Simulation summary

1. ZnHg₂CdTe₄ (Pmm2, no. 25): LAK hole effective mass mh* harmonically averaged over directions 0.101 m₀
2. MgSnO₂ (P4mm, no. 99), 6 GPa: LDA calculated bandgap energy 0.63 eV
3. AlInSe₃ (R-3c, no. 167): MACE-MPA-0 (machine-learned potential) volume per atom 23.5 Å³ per atom
4. cubic Ag2O (Pn-3m), -2.4% biaxial strain in the (001) plane: PBE volume per atom 18.5 Å³ per atom; vs measured: unstrained Ag2O (Pn-3m): volume 17.98 Å³/atom (diffraction)